Q: What does PBEsol give for InKS2 (R-3m, no. 166)?
A: The bulk modulus is 48 GPa.

Q: What does Vashishta (force field) give for zinc-blende InP ((111) in-plane biaxial strain of -0.75%)?
A: The volume is 25.0 Å³/atom.
In experiments on unstrained InP (F-43m), the volume is 25.27 Å³/atom (diffraction).

Task: estimate the MACE-MPA-0 (machine-learned potential) result for GaB2N2P (I-4m2, no. 119).
Answer: lowest optical phonon at the zone centre (negative if imaginary) 170.8 cm⁻¹

Task: estimate the PET-OMat-S (machine-learned potential) result for Al2InSb2As (I-4m2, no. 119).
Answer: lowest optical phonon at the zone centre (negative if imaginary) 47.86 cm⁻¹, mean lattice thermal conductivity at 300 K 10.67 W/(m K), lattice thermal conductivity across the c axis at 300 K 12.26 W/(m K) and mean lattice thermal conductivity at 300 K with a single isotope of each element 10.74 W/(m K)

Q: What does r2SCAN give for shandite-type Sn2Ni3S2?
A: The volume is 16.3 Å³/atom.
Experimentally, it has a volume of 16.19 Å³/atom (diffraction).

Task: estimate the PBEsol result for L21 AlNi2Nb.
Answer: density 7.577 g/cm³, mean distance to the nearest neighbour 2.566 Å, lattice constant a 5.925 Å and mean distance from the Ni site to its 8 nearest neighbours 2.566 Å
When it is measured, a = 5.969 Å (experimental value quoted from Waki et al.).

Q: What does PET-OMAD-S (machine-learned potential) give for CoRuAl2 (P4/mmm)?
A: The transverse speed of sound in a polycrystal is 3.983 km/s and the elastic Debye temperature is 570.8 K.

Task: estimate the PBEsol result for GaYN2 (P3m1, no. 156) ((0001) in-plane biaxial strain of -1%).
Answer: computed band gap 0.98 eV